First-principles data

formula  symmetry  case  experiment  functional  remark  result
CaV2PdO8  P-3  on the lattice of BaV2PdO8  -  HSE  -  calculated minimum vertical band gap 3.462 eV
Cs2K2Mg4SbAs3  I4mm  ε_biax = +0.75% in the (001) plane  -  HSE  -  out-of-plane strain normal to (001) -0.819 %
TiSiC2  P-4m2  ε = -1.5% along [110], all other strain components zero  -  PET-MAD-S 1.6 (machine-learned potential)  -  strain energy per atom 2.069 meV atom⁻¹; stress along the uniaxial loading direction (positive for tension) -3.863 GPa
InAl6P7  R3m  -  -  r²SCAN  without LO-TO splitting  top zone-centre optical mode 486 cm⁻¹
SnSi3O8  P2/m  -  -  HSE  -  calculated minimum vertical band gap 5.070 eV
CaSn2Se3  Immm  applied [001]–[010] shear of +1.5%  -  HSE  doubtful: the cell may not be fully relaxed  calculated E_gap 0.82 eV
L12 TaRh3  -  ε = -3.6% along [110], all other strain components zero  -  r²SCAN  -  average nearest-neighbor distance 2.634 Å; distance from rhodium to the closest atom in its first coordination shell 2.634 Å; d_max from Rh to its first coordination shell 2.732 Å
CuGa2AsTe2  I-4m2  -  -  HISS  -  calculated E_gap 1.32 eV
As2Se3  C2/m  -  volume 23.13 Å³/atom (diffraction)  rVV10  -  atomic volume 25.1 Å³ per atom
gallium antimonate  P2/c  -  -  GGA-PBEsol  -  total (electronic + ionic) dielectric constant 13.7
Pd3HfSe5  R3  -  -  MACE-MPA-0 (machine-learned potential)  -  lowest optical phonon frequency at Γ (imaginary shown as negative) 43.90 cm⁻¹
wurtzite cadmium oxide  P63mc  -  CdO (Fm-3m): smallest direct gap 2.26 eV (polycrystal, optical, degenerate n-type, annealed at 900 C, Burstein shifted, photocurrent spectroscopy)  SCAN  doubtful: the gap is so narrow that the bands may be crossed or inverted  calculated minimum vertical band gap 0.065 eV
cesium orthovanadate  Imm2  -  -  PET-OMat-S (machine-learned potential)  without LO-TO splitting  top zone-centre optical mode 790 cm⁻¹
MgCd2HgSe4  I-42m  -  -  HSE  -  calculated E_gap 1.55 eV
Cs6Au2I3Br  C2  -  -  WC  doubtful: it includes the strain energy of another functional's geometry  enthalpy of mixing ΔH_mix from the Immm end members Cs3AuI2 and Cs3AuBr2 2.082 meV atom⁻¹
Cd2Zn3SSe4  Cm  -  -  HSE  -  enthalpy of formation -0.83 eV/atom
TiMnMo  Imma  -  -  DFT-LDA  doubtful: it includes the strain energy of another functional's geometry  enthalpy of formation -0.03 eV/atom
KRb3Cl4F4  Amm2  -  -  PET-MAD-S 1.6 (machine-learned potential)  -  polycrystalline shear wave velocity 1.671 km/s; Debye temperature from elastic wave velocities 193.6 K
In5As4Sb  I-4m2  +0.8% uniaxial strain along [001]  -  SOGGA  -  strain energy per atom 0.250 meV atom⁻¹; stress along the uniaxial loading direction (positive for tension) 0.353 GPa
CsNaMg2AsP  Imm2  -  -  r²SCAN  -  density 3.041 g/cm^3; average nearest-neighbor distance 2.883 Å; unit-cell parameter a 6.259 Å; lattice constant b 6.266 Å; unit-cell parameter c 17.29 Å; average distance between P and its 4 nearest neighbours 2.613 Å
HfCuSn  F-43m  lattice parameters set to HfIrSn values  -  HISS+SOC  -  density of states within about 0.2 eV of the Fermi energy 0.424 states/eV per atom; average electron speed at the Fermi level 6.738 10⁵ m/s
InAlTe3  P21/m  +2.4% shear strain between [010] and [001]  -  HSE06+D3  -  calculated E_gap 1.12 eV
Pd2CuIn  I4/mmm  -  -  r²SCAN  -  room-temperature resistivity 3.6 micro-ohm cm
hexagonal close-packed ruthenium  -  ε_[1-100] = +2%, uniaxial  -  MS2  -  density of states within about 0.2 eV of the Fermi energy 0.798 states/eV per atom; average electron speed at the Fermi level 6.462 10⁵ m/s